hybrid DFT (HSE06) run on Zn2SbTi3O8 (space group R-3m), +1% biaxial strain in the (10-10) plane (remark: doubtful: the cells may differ in a second way, such as a distortion that only some of them made, so their differences needn't come from the stated change) finished: energy relative to the unstrained cell = -3.036 meV/atom, mean in-plane stress, positive in tension = 0.808 GPa
hybrid DFT (HSE06) run on PbCd2S3 (space group P3m1) finished: volume = 28.5 Å³ per atom
optB88-vdW run on YFeIrSi2 (space group I-4m2), -2% biaxial strain in the (001) plane finished: density of states within about 0.2 eV of the Fermi level = 0.504 states/eV per atom
DFT-PBEsol run on TiRuRhTl (space group F-43m) finished: bulk modulus = 205 GPa
rVV10 run on C5H5Br2N (space group Pca21), at 3 GPa (remark: without LO-TO splitting) finished: highest zone-center phonon = 3157 cm⁻¹
rSCAN run on Ag (space group Im-3m), at 5 GPa finished: volume = 16.7 Å³ per atom; vs observed: Ag (Fm-3m) at ambient pressure: volume = 17.06 Å³/atom (diffraction)
MACE-MPA-0 (machine-learned potential) run on Cd6SSeTe4 (space group P3m1) finished: formation energy = -0.52 eV per atom
optPBE-vdW run on Ba2TiRuO6 (space group P4/mmm) finished: density of states within about 0.2 eV of the Fermi level = 0.439 states/eV per atom
r2SCAN+SOC run on Hf4C2GeZn (space group P-6m2) finished: volume = 16.0 Å³ per atom
DFT (r2SCAN) run on HfSnS2Te2 (space group Imma), +2.4% biaxial strain in the (001) plane, other dimensions held finished: density of states within about 0.4 eV of the Fermi level = 0.282 states/eV per atom, energy relative to the unstrained cell = 6.903 meV/atom, mean in-plane stress, positive in tension = 1.613 GPa
DFT-PBEsol run on RbKCu2F6 (space group I422), at 4 GPa (remark: doubtful) finished: magnetic moment = 0.03 μB per atom
B3PW91 run on LaTaN2O (space group Fmmm), +1.5% biaxial strain in the (100) plane, other dimensions held finished: calculated band gap = 1.98 eV; vs observed: unstrained LaTaN2O (phase not stated): optical gap = 2.0 eV (powder, diffuse reflectance onset)